{"formula": "PS2", "sg": "C2, monoclinic", "xc": "DFT-LDA", "remark": "doubtful: it relaxed to a cell whose proportions differ from the given one's by over 8%", "computed smallest direct gap [eV]": 1.716}
{"formula": "PbCaTe2", "sg": "R-3m, rhombohedral", "xc": "DD-r²SCANH", "computed smallest direct gap [eV]": 2.271}
{"formula": "BeMg3N2O", "sg": "P4/mmm, tetragonal", "xc": "B3LYP", "computed smallest direct gap [eV]": 3.128}
{"formula": "ordered Cs1.5Rb0.5LiP", "sg": "Pm, monoclinic", "case": "-1.5% uniaxial strain parallel to [100]", "xc": "TASK", "computed smallest direct gap [eV]": 2.715}
{"formula": "ScCsGeBr6", "sg": "P312, trigonal", "case": "under +1.5% shear between [11-20] and [0001]", "xc": "HSE06 hybrid DFT", "computed smallest direct gap [eV]": 3.920}
{"formula": "TaCs3Se2Po2", "sg": "Fmm2, orthorhombic", "xc": "HSE06 hybrid DFT", "computed smallest direct gap [eV]": 2.359}
{"formula": "AlZnSiN3", "sg": "P2_1, monoclinic", "xc": "evGW0@r²SCAN", "computed smallest direct gap [eV]": 5.817}
{"formula": "Al2GaP2As", "sg": "P3m1, trigonal", "xc": "HSE06 hybrid DFT", "computed smallest direct gap [eV]": 2.535}
{"formula": "SnPb2Se3", "sg": "Immm, orthorhombic", "xc": "BEEF-vdW", "computed smallest direct gap [eV]": 0.269, "measured": "SnPb2Se3 (alloy, Fm-3m): band gap = 0.1 eV (film, doped, 2 K, infrared Landau-level magneto-spectroscopy)"}
{"formula": "Ag2CdSnS4", "sg": "Pm", "xc": "HSE12s", "computed smallest direct gap [eV]": 0.492}
{"formula": "InRbF2Cl2", "sg": "P4/mmm, tetragonal", "case": "at the lattice parameters of CsInF2Cl2", "xc": "PBEsol+D3", "computed smallest direct gap [eV]": 3.107}
{"formula": "CaK2IBr3", "sg": "Cm, monoclinic", "case": "+2% uniaxial strain parallel to [010]", "xc": "MS0", "computed smallest direct gap [eV]": 4.521}
{"formula": "LiNbO3-type TiZnO3", "case": "+1.6% uniaxial strain parallel to [1-100]", "xc": "AM05", "computed smallest direct gap [eV]": 2.938, "measured": "unstrained TiZnO3 (R-3): band gap = 3.1 eV"}
{"formula": "ordered CsPbBr0.5Cl2.5", "sg": "Cm, monoclinic", "xc": "r²SCANh+SOC", "computed smallest direct gap [eV]": 3.455}
{"formula": "AgBC4P2N2", "sg": "Cmm2, orthorhombic", "xc": "HSE06 hybrid DFT", "computed smallest direct gap [eV]": 4.237}
{"formula": "chalcopyrite SnZnAs2", "sg": "I-42d, tetragonal", "case": "(001) biaxial strain, ε = +1%", "xc": "r2SCAN meta-GGA", "computed smallest direct gap [eV]": 0.220, "measured": "unstrained SnZnAs2 (I-42d): band gap = 0.7 eV"}
{"formula": "ordered LuAl0.5Ga0.5N2", "sg": "C2/m, monoclinic", "case": "at the lattice parameters of Sc2AlGaN4", "xc": "HSE06 hybrid DFT", "computed smallest direct gap [eV]": 2.606}
{"formula": "CdCN2", "sg": "R-3m, rhombohedral", "xc": "DD-RSH-CAM", "computed smallest direct gap [eV]": 4.439}
{"formula": "AuInI2", "sg": "C2/m, monoclinic", "case": "uniaxial [100] strain of +1%, laterally clamped", "xc": "B1WC", "computed smallest direct gap [eV]": 1.906}
{"formula": "wurtzite AlAs", "sg": "P6_3mc, hexagonal", "xc": "HSE06 hybrid DFT", "computed smallest direct gap [eV]": 2.546, "measured": "AlAs (zincblende, F-43m): smallest direct gap = 3.03 eV (300 K, excitonic gap, high impurity content, photoluminescence)"}
{"formula": "ZnBaS2O8", "sg": "R-3, rhombohedral", "xc": "SCAN+rVV10", "computed smallest direct gap [eV]": 6.377}
{"formula": "SnCa2Te3", "sg": "Immm, orthorhombic", "case": "+2% uniaxial strain parallel to [010]", "xc": "MGGAC", "computed smallest direct gap [eV]": 1.672}
{"formula": "CsAlTe2", "sg": "Ama2", "xc": "HSE06 hybrid DFT", "computed smallest direct gap [eV]": 2.921}
{"formula": "HfGe2SiO8", "sg": "I-4m2, tetragonal", "xc": "DFT-LDA", "computed smallest direct gap [eV]": 2.080}
{"formula": "Li2RuZnC6N6", "sg": "Fm-3m", "xc": "revPBE0", "computed smallest direct gap [eV]": 5.009}
{"formula": "PtTiSi", "sg": "F-43m, cubic", "case": "(001) biaxial strain, ε = +0.5%", "xc": "HSE06 hybrid DFT", "computed smallest direct gap [eV]": 2.614}
{"formula": "ordered SnPbSTe0.5Se0.5", "sg": "Pm, monoclinic", "case": "uniaxial [100] strain of +2.4%, laterally clamped", "xc": "DD-RSH-CAM", "computed smallest direct gap [eV]": 1.330}
{"formula": "Hg4ZnS5", "sg": "I-4m2", "case": "on the lattice of Cd4ZnS5", "xc": "PBE0", "computed smallest direct gap [eV]": 1.447}
{"formula": "TaRbSCl4", "sg": "C2, monoclinic", "case": "+2% (010) biaxial strain, out-of-plane dimension fixed", "xc": "HSE06 hybrid DFT", "computed smallest direct gap [eV]": 3.639}
{"formula": "Na2LiSbSeS3", "sg": "Cm, monoclinic", "xc": "GW (G0W0 from r²SCAN)", "computed smallest direct gap [eV]": 3.436}
{"formula": "RbICl2", "sg": "P6_3/mmc, hexagonal", "xc": "r²SCANh+SOC", "computed smallest direct gap [eV]": 2.987}
{"formula": "ordered PbSn0.5Ge0.5P2", "sg": "I-4, tetragonal", "xc": "GGA-PBEsol", "remark": "doubtful: the gap is so narrow that the bands may be crossed or inverted", "computed smallest direct gap [eV]": 0.366}